| Compound | Symmetry | Method | Result | measured |
|---|---|---|---|---|
| Ti3Ga2O | P4132 | r2SCAN | net magnetic moment 0.00 μB per atom | - |
| InGa3N4 | Cm | G₀W₀@r2SCAN | theoretical band gap by G0W0 2.35 eV | InGa3N4 (alloy, P63mc): band gap 2.55 eV (film, 105 nm, 295 K, optical transmission) |